Ag₂RbAs (space group I4₁/amd, tetragonal)
functional: HSEsol
volume: 33 Å3/atom

MnCaO₃ (space group R3̄c, rhombohedral)
functional: DFT-r2SCAN
volume: 10 Å3/atom

spinel Cr₂LiO₄
functional: DFT-r2SCAN
volume: 10 Å3/atom

BaHgIn (space group P63/mmc)
functional: DFT-r2SCAN
volume: 33 Å3/atom

AlDyO₃ (space group Pnma, orthorhombic)
functional: DFT-HSE06
volume: 10 Å3/atom

B2 AuTm
functional: DFT-r2SCAN
volume: 22 Å3/atom
measured: volume 21.73 Å³/atom (diffraction)

GaIrY (space group P6̄2m, hexagonal), no spin
functional: DFT-r2SCAN
volume: 19 Å3/atom

MnGeF8 (space group Imm2)
functional: DFT-r2SCAN
volume: 11 Å3/atom

LiRb₂P (space group Cmcm, orthorhombic)
functional: HSEsol
volume: 31 Å3/atom

Mo₃NaSe₃ (space group P6₃/m, hexagonal)
functional: DFT-r2SCAN
volume: 21 Å3/atom

FeBaO₂F (space group Imma, orthorhombic)
functional: DFT-r2SCAN
volume: 13 Å3/atom

Ga₂Mn₆HfGe₄ (space group P6/mmm, hexagonal)
functional: DFT-r2SCAN
volume: 14 Å3/atom